{"compound": "LaGa", "space_group": "Pm-3m", "method": "vdW-DF3-opt2", "average volume per atom [A^3/atom]": 26.2}
{"compound": "Pd3NiSn2Sb6", "space_group": "R-3", "system": "+1.5% biaxial strain in the (10-10) plane", "method": "r²SCAN", "average volume per atom [A^3/atom]": 22.9}
{"compound": "VPt3", "space_group": "Pm-3m", "system": "+3% biaxial strain in the (001) plane", "method": "GGA-PBEsol", "average volume per atom [A^3/atom]": 14.9, "observed": "unstrained VPt3 (Pm-3m): volume = 14.49 Å³/atom (diffraction)"}
{"compound": "NbW2AgAl5", "space_group": "C2", "method": "MACE-MPA-0 (machine-learned potential)", "average volume per atom [A^3/atom]": 15.9}
{"compound": "La2Y3LuO9", "space_group": "P3m1", "method": "r²SCAN", "average volume per atom [A^3/atom]": 14.4}
{"compound": "CoAg2Cu2", "space_group": "I4/mmm", "system": "+1% biaxial strain in the (001) plane", "method": "GGA-PBEsol", "average volume per atom [A^3/atom]": 13.3}
{"compound": "La2Mo4O15", "space_group": "P21/c", "system": "+0.5% biaxial strain in the (001) plane", "method": "GGA-PBEsol", "average volume per atom [A^3/atom]": 14.6}
{"compound": "PbCa2CuSi2O8", "space_group": "P-3m1", "method": "LDA+U", "average volume per atom [A^3/atom]": 11.6}
{"compound": "HfPtS3Te", "space_group": "P3m1", "system": "+4.5% uniaxial strain along [0001]", "method": "rev-vdW-DF2", "average volume per atom [A^3/atom]": 23.5}
{"compound": "L12 Pt3Sn", "space_group": "Pm-3m", "system": "-1% uniaxial strain along [111]", "method": "r²SCAN-L", "average volume per atom [A^3/atom]": 16.7, "observed": "unstrained Pt3Sn (Pm-3m): volume = 16.00 Å³/atom (diffraction)"}
{"compound": "Sn4Ge7C5", "space_group": "Pm", "method": "GGA-PBEsol", "average volume per atom [A^3/atom]": 18.0}
{"compound": "Mo2Ni", "space_group": "I4/mcm", "system": "-1.6% biaxial strain in the (001) plane", "method": "r²SCAN", "average volume per atom [A^3/atom]": 13.7}
{"compound": "lead metastannate", "space_group": "R-3", "system": "+4.5% uniaxial strain along [1-100]", "method": "GGA-PBEsol", "average volume per atom [A^3/atom]": 16.2, "observed": "unstrained PbSnO3 (Fd-3m): volume = 15.39 Å³/atom (diffraction)"}
{"compound": "Au2CoSn", "space_group": "F-43m", "method": "MACE-MPA-0 (machine-learned potential)", "average volume per atom [A^3/atom]": 17.3}
{"compound": "CaPdO3", "space_group": "P63/mmc", "system": "at 4 GPa", "method": "PET-MAD-S 1.6 (machine-learned potential)", "average volume per atom [A^3/atom]": 12.1}
{"compound": "AgSbSe", "space_group": "Pnma", "system": "-1.6% uniaxial strain along [001]", "method": "GGA-PBEsol", "average volume per atom [A^3/atom]": 28.4}
{"compound": "Nb6V7", "space_group": "R-3m", "method": "r²SCAN", "average volume per atom [A^3/atom]": 15.7}
{"compound": "CdClI", "space_group": "P-1", "system": "Cm order with 58% unlike pairs", "method": "PBEsol+D3", "average volume per atom [A^3/atom]": 28.7}
{"compound": "Zr3GeO8", "space_group": "I-42m", "system": "-1.6% uniaxial strain along [001]", "method": "PET-OMAD-S (machine-learned potential)", "average volume per atom [A^3/atom]": 10.7, "observed": "unstrained Zr3GeO8 (I-42m): volume = 10.91 Å³/atom (diffraction)"}
{"compound": "HfNi6Sb", "space_group": "P4/mmm", "method": "SevenNet-l3i5 (machine-learned potential)", "average volume per atom [A^3/atom]": 12.9}
{"compound": "3R-YCuO2", "system": "+1.2% biaxial strain in the (10-10) plane", "method": "PET-OMAD-S (machine-learned potential)", "average volume per atom [A^3/atom]": 15.3}
{"compound": "C2H4N4", "space_group": "P21/c", "system": "at 1.5 GPa", "method": "r²SCAN+rVV10", "average volume per atom [A^3/atom]": 9.3, "observed": "C2H4N4 (P21/c) at ambient pressure: volume = 8.89 Å³/atom (293 K, diffraction)"}
{"compound": "Ti2WCo6Ni3", "space_group": "R3m", "method": "SevenNet-l3i5 (machine-learned potential)", "average volume per atom [A^3/atom]": 11.7}
{"compound": "La4PSbAs2", "space_group": "Cmmm", "system": "-1.5% biaxial strain in the (001) plane", "method": "CHGNet 0.3.0 (machine-learned potential)", "average volume per atom [A^3/atom]": 29.6}